First-principles data

| Formula | Symmetry | experimental value | Theory | E_f [eV per atom] |
|---|---|---|---|---|
| tristrontium diphosphide | P-3m1, no. 164 | Sr3P2 (phase not stated): formation enthalpy -152 kcal/mol, or -1.32 eV/atom (298 K) | LAK | -1.20 |
| Cs2LiScBr6 | P-3m1, no. 164 | - | r2SCAN+rVV10 | -2.03 |
| AuI2Br | P-1 | - | r2SCAN+rVV10 | -0.08 |
| platinum dibismuthide | P31m, no. 157 | - | r2SCAN+rVV10 | -0.22 |
| strontium hafnium oxide | R-3c, no. 167 | SrHfO3 (Pnma): formation enthalpy -1784 kJ/mol (298 K, Kubaschewski's thermochemical tables) | PBE0 | -3.47 |
| Ni7B8 | Immm | - | PBE | -0.16 |
| BaCuSeF | P4/nmm, no. 129 | - | r2SCAN+rVV10 | -2.28 |
| KAc(SO4)2 | P-42m, no. 111 | - | r2SCAN | -2.27 |
| ScOs3B4 | Cmcm, no. 63 | - | PBE | -0.45 |
| gadolinium(III) hydroxide | P63/m, no. 176 | - | r2SCAN | -2.06 |
| defect chalcopyrite zinc gallium sulfide | - | - | vdW-DF3-opt2 | -0.78 |
| TmPt2Al | R-3m, no. 166 | - | PBE | -1.17 |
| KIO3 | R3m | KIO3 (P1): formation enthalpy -501.4 kJ/mol (298 K) | r2SCAN | -0.88 |
| MgTcO3 | R-3, no. 148 | - | r2SCAN | -2.18 |
| FeRhO3 | P63/mmc, no. 194 | - | r2SCAN+U | -1.33 |
| Cs2TeO3 | P-3 | - | r2SCANh | -1.60 |